compound, space group, system, theory, remark, result, experiment
VNi2Si3, P-4m2, -, PBEsol+DMFT, -, largest long-lived d-shell local moment in the paramagnetic state 0.611 Bohr magnetons; largest unscreened (instantaneous) d-shell local moment 1.987 Bohr magnetons; quasiparticle mass enhancement 1.446, -
Rh4Ir, -, "(110) slab, about 8 Å thick ({210} on the underlying cubic axes)", HSE12s, -, calculated VBM–CBM gap 0.00 eV, -
Na4NpO5, I4/m, -, DFT (r2SCAN), -, average volume per atom 12.9 Å^3/atom, "volume = 13.10 Å³/atom (298 K, diffraction)"
rhombohedral RhLa2Se, "R-3m, no. 166", "(11-20)-oriented surface, 4.1 Å film", HSEsol+SOC, -, density of states within about 0.2 eV of the Fermi energy 0.472 states/eV per atom, -
tetragonal Cu2AuSiS4, "I-42m, no. 121", "(100)-oriented surface, 5.4 Å film", DFT (PBEsol), -, surface energy γ 0.56 J/m², -
tetragonal OsCs2O4, "I-42m, no. 121", -, DFT (PBEsol), -, mean clamped-ion dielectric constant 2.583; n∞ (orientational average) 1.607, -
orthorhombic IrRuO4, "Cmmm, no. 65", "neutral O interstitial (O_i), 24-atom cell, from the pure elements", DFT (r2SCAN), -, E_form 3.87 eV, -
tetragonal Cu2NiMo, "P4mm, no. 99", -, DFT (PBEsol), -, Debye temperature derived from elastic moduli 435.7 K, -
tetragonal ZnAcAsO, "P4/nmm, no. 129", -, rSCAN, doubtful: it includes the strain energy of another functional's geometry, ΔHf -2.08 eV per atom, -
monoclinic CoRuSi2, "P21, no. 4", -, DFT (PBEsol), -, min. internuclear distance 2.305 Å, -
hexagonal MgCa5, "P-6m2, no. 187", "neutral H at an interstitial site (H_i), 24-atom cell, Mg-rich", SevenNet-l3i5 (machine-learned potential), -, E_form -1.11 eV, -
monoclinic ZrRb2Cl2I4, "C2/m, no. 12", "(001)-oriented surface, 6.4 Å film", DFT (r2SCAN), -, average nearest-neighbour interatomic distance 2.842 Å; film thickness measured between the outermost atomic centers 3.543 Å; min. internuclear distance 2.447 Å, -
monoclinic CaBa3, "C2/m, no. 12", "Hf on the Ca site (Hf_Ca), 1 in 8", vdW-DF2, -, density of states within about 0.4 eV of the Fermi energy 1.778 states/eV per atom, -
Al5P2Sb3, R3m, "neutral P vacancy (site 2 of 2), 70-atom cell", DFT (r2SCAN), -, average nearest-neighbor outward relaxation at the defect site -0.444 Å; maximum atomic displacement in the host lattice 1.858 Å, -
monoclinic Sc4TeSe, "P21/m, no. 11", "Zr on the Sc site (Zr_Sc) (11-fold site), 1 in 16", hybrid DFT (HSE06), -, density of states within about 0.4 eV of the Fermi energy 0.706 states/eV per atom, -
orthorhombic GaZnSr, "Imm2, no. 44", "(100)-oriented surface, 9.2 Å film", hybrid DFT (HSE06), -, density of states within about 0.2 eV of the Fermi energy 0.382 states/eV per atom, -
double perovskite strontium aluminum tantalate, "Fm-3m, no. 225", "S on the O site (S_O), 8.33% S", hybrid DFT (HSE06), -, average distance from the dopant site to its 2 nearest neighbors 2.406 Å; relative change in mean atomic volume 9.298 %, -
trigonal In6PAs2Sb3, "P3m1, no. 156", "S on the P site (S_P), 1 in 4", MACE-MPA-0 (machine-learned potential), -, energy of substitution -0.39 eV, -
monoclinic AgAu5Pd6, "P2/m, no. 10", "(001)-oriented surface, 13.7 Å film", DFT (r2SCAN), -, average nearest-neighbour interatomic distance 2.822 Å; film thickness measured between the outermost atomic centers 11.63 Å; min. internuclear distance 2.812 Å, -
Rb2NaIrBr6, P-3m1, -, DFT (r2SCAN), -, average volume per atom 33.5 Å^3/atom, -
orthorhombic CuRhCa3, "Pmmn, no. 59", "(100)-oriented surface, 12.6 Å film", HISS, -, calculated VBM–CBM gap 0.00 eV, -
tetragonal RhTaZr2, "P4/mmm, no. 123", -, optB88-vdW, -, density of states within about 0.4 eV of the Fermi energy 0.921 states/eV per atom, -
orthorhombic Ag3Au4La2, "Fmmm, no. 69", -, DFT (PBEsol), -, average volume per atom 20.7 Å^3/atom, -
tetragonal Sn4InPd3La2, "P-4m2, no. 115", "neutral vacant Sn site (Va_Sn) (site 2 of 3), 30-atom cell, from the pure elements", WC, doubtful: it includes the strain energy of another functional's geometry, E_form 2.17 eV, -
tetragonal dicobalt boride, "I4/mcm, no. 140", "P on the B site (P_B), 1 in 8", PET-OMat-S (machine-learned potential), -, energy of substitution 0.02 eV, -
BeZnSeTe, Pmm2, "neutral Te vacancy, 32-atom cell", hybrid DFT (HSE06), -, calculated largest spacing between adjacent energy levels near the Fermi level 2.388 eV; calculated highest occupied to lowest unoccupied eigenvalue gap 2.388 eV, -
tetragonal HfCuP2, "P4/nmm, no. 129", -, WC, -, bulk modulus K 153 GPa, -
monoclinic Sn5Ag6, "C2/c, no. 15", "neutral Ag interstitial (Ag_i), 44-atom cell, Sn-rich", vdW-DF2, doubtful: it includes the strain energy of another functional's geometry, E_form 0.73 eV, -
trigonal Ag2AuLa6, "P-3m1, no. 164", -, PET-OMAD-S (machine-learned potential), -, shear modulus (VRH average) 5.69 GPa; VRH Young's modulus 16.35 GPa; elastic tensor component C11 59.32 GPa; elastic tensor component C12 44.94 GPa; elastic tensor component C13 31.21 GPa; elastic tensor component C33 60.89 GPa, -
monoclinic Sn5Te6, "C2/m, no. 12", "(110)-oriented surface, 18.6 Å film", v2-sregTM, -, density of states within about 0.2 eV of the Fermi energy 0.531 states/eV per atom, -
monoclinic Zr3PbSrO8, "Cm, no. 8", -, LC-ωPBE, -, calculated VBM–CBM gap 10.05 eV, -
cubic stannic oxide, "Fd-3m, no. 227", "(001)-oriented surface, 8.9 Å film", DFT (r2SCAN), -, average nearest-neighbour interatomic distance 2.071 Å; film thickness measured between the outermost atomic centers 7.123 Å; min. internuclear distance 2.012 Å, -